Measurements on HgSO4 (Pmn21) find a band gap of 4.13 eV (298 K, UV-Vis-NIR transmittance). With r2SCANh, we obtain for HgSO4 (mercuric sulfate) [Pmn21] a computed band-gap energy of 2.94 eV.
With r²SCAN, we obtain for EuVO2N [P4/mmm] a computed band-gap energy of 0.00 eV.
In the lab, CePtSi2 (Cmcm) shows a band gap of 0 eV (a metal, no gap). With r²SCAN, we obtain for CePtSi2 [Cmcm] a computed band-gap energy of 0.00 eV.
Calculations on RbTlTe2 [I-4] with HSE06 yield a computed band-gap energy of 0.62 eV.
Calculations on TmMoO4Cl [C2/m] with HSE06 (remark: 4f levels left out) yield a computed band-gap energy of 3.78 eV.
Calculations on Ti7In2B10 [P-6m2] with PBE yield a computed band-gap energy of 0.00 eV.
Calculations on ordered Cs1.5Rb0.5O [Pm] with HSE06 yield a computed band-gap energy of 1.99 eV.
Calculations on CaPbLu2O5 [Cmcm] with DD-r2SCANH with spin-orbit coupling yield a computed band-gap energy of 4.45 eV.
As measured, SnBr2 (Pnma) has a band gap of 3.4 eV. Calculations on SnBr2 (tin(II) bromide) [Pnnm] with HSE06 yield a computed band-gap energy of 2.15 eV.
With an optimally tuned hybrid with spin-orbit coupling, we obtain for RbKO2 [Imm2] a computed band-gap energy of 5.67 eV.
With PBE, we obtain for Bi2TeS [P3m1] a computed band-gap energy of 0.00 eV.
Calculations on LiLu2AuO4 [R3m] with HSE06 yield a computed band-gap energy of 3.60 eV.
When NbRuB (Pmma) is measured, the band gap is 0 eV (a metal, no gap). Calculations on NbRuB [Pmma] with r²SCAN yield a computed band-gap energy of 0.00 eV.
Calculations on BeAlBS4 [Pnma] with r2SCANh yield a computed band-gap energy of 3.56 eV.
With HSE06, we obtain for K4WO4Te [Pm] a computed band-gap energy of 3.01 eV.
Calculations on CaFe3O4 [P42/mmc] with PBE yield a computed band-gap energy of 0.00 eV.